MoCr22C6 in Fm-3m by r2SCAN meta-GGA => density 7.08 g/cm³, energy above competing phases 128 meV/atom, cohesive energy 4.30 eV/atom, states at Fermi level 0.60 per eV per atom
Hf<sub>5</sub>Ge<sub>3</sub> in P6<sub>3</sub>/mcm, hexagonal by DFT (PBEsol) => energy of formation -0.75 eV per atom
B1 CaTe by r²SCAN+rVV10 => net moment 0.00 μB per atom
wurtzite CdSe by r²SCAN+rVV10 => density 5.59 g/cm³, energy above competing phases -376 meV/atom, cohesive energy 2.74 eV/atom [experiment: density = 5.672 g/cm³ (hexagonal, single crystal), cohesive energy = 108.8 kcal/mol (atomization energy per formula unit)]
Ta2NbRe in Fm-3m by the RPA on formation and cohesion (on r²SCAN's orbitals) => cohesive energy by the RPA 8.01 eV per atom, formation energy by the RPA -0.264 eV per atom
TbTiSi in P4/nmm, tetragonal, temperature: 300 by r2SCAN meta-GGA (remark: without scattering by electrons or spins; metallic, and in good metals electrons carry most of the heat; the lattice part leaves out scattering by electrons, so may be too high) => lattice thermal conductivity in its best direction at 300 K by the Boltzmann equation in r2SCAN 15.20 W/(m K), mean lattice thermal conductivity with one isotope of each element at 300 K by the Boltzmann equation in r2SCAN 14.08 W/(m K), lattice thermal conductivity along a at 300 K by the Boltzmann equation in r2SCAN 15.20 W/(m K), lattice thermal conductivity along b at 300 K by the Boltzmann equation in r2SCAN 15.20 W/(m K), lattice thermal conductivity along c at 300 K by the Boltzmann equation in r2SCAN 11.59 W/(m K)
Y2MgO in R-3m by DFT (PBEsol) => shear modulus 38.1 GPa, Young's modulus 96 GPa
Ba<sub>3</sub>LaAu<sub>4</sub> in Im-3m, cubic by r2SCAN meta-GGA => volume 30.0 Å³ per atom
CuHg2AlS4 in I-42m by r2SCAN meta-GGA (remark: the crystal is unstable) => energy to give off solid S 0.35 eV per S atom
As<sub>2</sub>TeS<sub>2</sub> in C2, monoclinic by r²SCAN+rVV10 => bulk modulus 19 GPa
ordered Hf<sub>0.75</sub>Ti<sub>0.25</sub>N in Pm-3m, cubic by r2SCAN meta-GGA => volume 11.2 Å³ per atom
Ba<sub>2</sub>(O<sub>2</sub>)F<sub>2</sub> in C2/m, monoclinic by HSE06 hybrid DFT => computed least direct gap 5.03 eV
Ca<sub>4</sub>Mo<sub>3</sub>O<sub>10</sub> in I4/mmm, tetragonal by r2SCAN meta-GGA => density 4.73 g/cm³, energy above competing phases 117 meV/atom, cohesive energy 5.76 eV/atom, states at Fermi level 0.20 per eV per atom
MgGaAlS<sub>4</sub> in I-4, tetragonal by r²SCAN+rVV10 => bulk modulus 46 GPa
(001) FeNi<sub>5</sub>P surface in P4/mmm, tetragonal by r2SCAN meta-GGA => work function 5.36 eV
Mg<sub>2</sub>BN<sub>2</sub>Br in R-3m, rhombohedral by r2SCAN meta-GGA => energy of formation -1.24 eV per atom
CaFeO(AsO4) in P-1 by r²SCAN+U => volume 12.1 Å³ per atom
(10-10) Ti<sub>2</sub>Sn surface in P6<sub>3</sub>/mmc, hexagonal by r2SCAN meta-GGA => surface energy 1.68 J/m²
C15 CaNi<sub>2</sub> by r²SCAN+DMFT at 600 K with a fixed double counting, paramagnetic => paramagnet's gap by DMFT 0.0 eV, mass enhancement by DMFT 1.41 [experiment: band gap = 0 eV (a metal, no gap)]
Rb<sub>2</sub>Na<sub>4</sub>Ni<sub>2</sub>O<sub>5</sub> in Pnnm, orthorhombic by r²SCAN+rVV10 => bulk modulus 51 GPa
K<sub>6</sub>CdF<sub>8</sub> in Fm-3m, cubic by r2SCAN meta-GGA => net moment 0.00 μB per atom
SbSBr in Pnma by r²SCAN+rVV10 => shear modulus 13 GPa, Young's modulus 33 GPa
Ga<sub>3</sub>VO<sub>7</sub> in R3m, rhombohedral by HSE06 hybrid DFT => computed band gap 5.00 eV
CaGa2Se2S2 in R-3m by r²SCAN+rVV10 => energy of formation -1.21 eV per atom
Ag3Mg4F12 in Im-3, (100) surface by r2SCAN meta-GGA => surface energy 0.56 J/m²
Al5As3Se3 in Pmm2 by derived from diffusion Monte Carlo on cohesion (with LDA's fixed nodes) and from the RPA on formation and cohesion (on r²SCAN's orbitals) => shortfall of the RPA's cohesive energy 0.21 eV per atom
MoNi4As2 in P42/mnm by PBEsol+DMFT at 600 K with a fixed double counting, paramagnetic => paramagnet's gap by DMFT 0.0 eV, mass enhancement by DMFT 1.35, electronic heat capacity coefficient γ by DMFT, per formula unit 12.3 mJ/(mol K²), largest instantaneous local moment along one axis by DMFT 1.89 μB, paramagnet's largest lasting local moment along one axis by DMFT 0.28 μB
perovskite BaSnO<sub>3</sub>, no spin by r2SCAN meta-GGA => density 7.16 g/cm³, cohesive energy 5.23 eV/atom [experiment: BaSnO3 (Pm-3m): density = 7.24 g/cm³]
YFe<sub>4</sub>Al<sub>8</sub> in I4/mmm, tetragonal by r2SCAN meta-GGA => largest atomic moment 2.01 μB, magnetisation 0.43 T, size of the spin polarisation at Fermi level 44.6 %, lead of parallel spins over the best other order 5 meV per magnetic atom
Sc<sub>2</sub>Au<sub>2</sub>Sn in P4/mbm, tetragonal by r2SCAN meta-GGA => volume 20.4 Å³ per atom
(010) InTeS surface in P2<sub>1</sub>/c, monoclinic by r²SCAN+rVV10 => surface energy 0.42 J/m²
Na<sub>3</sub>Mg<sub>2</sub>SbS<sub>6</sub> in C2/m, monoclinic by HSE06 hybrid DFT => computed least direct gap 2.13 eV